DFT results

At the r2SCAN level, thallium antimony disulfide (TlSbS₂) (P2₁/c, monoclinic) shows a density of 5.46 g/cm³, an energy above competing phases of 30 meV/atom and a cohesive energy of 3.02 eV/atom. When TlSbS2 (weissbergite, P-1) is measured, the density is 5.79 g/cm³.
According to r2SCAN+rVV10, Co₂AlRh₃S₈ (R3̄m, rhombohedral) has a net magnetic moment of 0.00 μB/atom.
At the PBEsol level, ScPt₂Si (Cmcm, orthorhombic) shows a net magnetic moment of 0.00 μB/atom.
At the HSE06 level, calcium dioxide (CaO₂) (I4/mmm, tetragonal) shows a computed least direct gap of 5.00 eV.
According to r2SCAN0, Cd2SiO4 (R-3) has a computed band gap of 4.57 eV.
At the r2SCAN level, NbWO₄F₂ (P4/mmm, tetragonal) shows a width of the clear window above the lowest plasmon of 1.04 eV, a width of the hyperbolic range of photon energy of 0.57 eV, a chroma C* of 32, a lightness L* of 20, a redness a* of 13 and a yellowness b* of -29.
At the PBEsol level, Ti3Sb (Pm-3n) shows a net magnetic moment of 0.00 μB/atom.
At the r2SCAN level, Ba₂ScHfO₆ (Fm3̄m, cubic) shows a root-mean-square Fermi velocity of 2.25 10⁵ m/s, a plasma frequency along a of 1.97 eV, a plasma frequency along b of 1.97 eV and a plasma frequency along c of 1.97 eV.
At the r2SCAN level, distrontium iridium tetroxide (Sr₂IrO₄) (I4₁/acd, tetragonal) shows a shear modulus of 52 GPa and a Young's modulus of 139 GPa.
According to r2SCAN, FeNiPt (P3112) has a volume of 12.8 Å³/atom.
According to r2SCAN, MoGeSi (P4/nmm) has a shear modulus of 171 GPa and a Young's modulus of 396 GPa.
According to r2SCAN, La3SnO6 (R-3) has a computed band gap of 2.57 eV.
According to r2SCAN with spin-orbit coupling, Rb₂ZnAlAs₂Br (I4̄m2, tetragonal) has a spin splitting at the valence edge in r2SCAN of 0.000 meV, a linear coefficient of the valence edge's spin splitting in r2SCAN of 0.00 eV Å, a share of Rashba's pattern in the valence edge's spins in r2SCAN of 0.00 %, a spin splitting at the conduction edge in r2SCAN of 0.000 meV and a linear coefficient of the conduction edge's spin splitting in r2SCAN of 0.03 eV Å.
At the r2SCAN level, CaScAsF₂ (P3m1, trigonal) shows a volume of 16.9 Å³/atom.
According to r2SCAN+U with independent particles and r2SCAN+U's gap, copper(II) oxide (CuO) (Pbcm, orthorhombic) has a spread of the onset of absorption between polarisations of 0.06 eV, an electronic permittivity by independent particles of 7.27, an absorption coefficient at 589 nm of 10.58 per μm and a limiting solar efficiency of a film 30 nm thick of 14.0 %. In experiments on CuO (C2/c), the electronic permittivity is 6.45 (polycrystal, ellipsometry).
According to r2SCAN+rVV10, InO(NO₃) (R3̄, rhombohedral) has a computed band gap of 2.78 eV.
At the r2SCAN level, the (101) face of WB₆O₁₂ (Pnnm, orthorhombic) shows a surface energy of 0.62 J/m2.
According to HSE06, Cs₂CdGeSe₄ (C2/c, monoclinic) has a computed band gap of 1.97 eV.
According to r2SCAN, Ba₄Bi₃SiO₁₂ (R3̄, rhombohedral) has a shear modulus of 63 GPa and a Young's modulus of 163 GPa.
At the r2SCAN level, Zn₄B₆O₁₂S (I4̄3m, cubic) shows a formation energy of -2.26 eV/atom.
According to r2SCAN+rVV10, the (100) face of silver pertechnetate (AgTcO₄) (I4₁/amd, tetragonal) has a surface energy of 0.29 J/m2.
According to r2SCAN+rVV10, NaBi₃S₅ (C2/c, monoclinic) has a net magnetic moment of 0.00 μB/atom.
According to r2SCAN0, Ge₂Si₅As₅ (P2/m, monoclinic) has a formation energy of -0.09 eV/atom.
At the r2SCAN+rVV10 level, AgGaAl₂ (R3̄m, rhombohedral) shows a density of 5.87 g/cm³, an energy above competing phases of 42 meV/atom, a cohesive energy of 3.40 eV/atom and a states at Fermi level of 0.30 per eV per atom.
According to r2SCAN+U, AcMoO₃ (Pnma, orthorhombic) has a volume of 14.1 Å³/atom.
According to optB88-vdW, Ga₄Si₂As₂TeSe₃ (P3m1, trigonal) has a density of 4.59 g/cm³ and an energy above competing phases of 39 meV/atom.
At the r2SCAN level, the (111) surface of Rh2Te (I4/mmm) shows a surface energy of 1.03 J/m2.
At the r2SCAN level, Sr₄La₅C₁₈ (P4/mmm, tetragonal) shows a density of 4.38 g/cm³, a cohesive energy of 6.28 eV/atom and a states at Fermi level of 0.25 per eV per atom.
According to r2SCAN, of the electrons alone, at long wavelengths, rhombohedral aluminum trifluoride has a birefringence of 0.001 and a refractive index of 1.389. As measured, it has a refractive index of 1.376.
At the r2SCAN level, Sr4CdSi7 (Fmm2) shows a shear modulus of 34 GPa and a Young's modulus of 85 GPa.
According to r2SCAN, HfTa₂As₂Se (P6̄m2, hexagonal) has a formation energy of -0.76 eV/atom.
At the r2SCAN level, the (10-10) surface of PtB (P-3m1) shows a surface energy of 1.63 J/m2.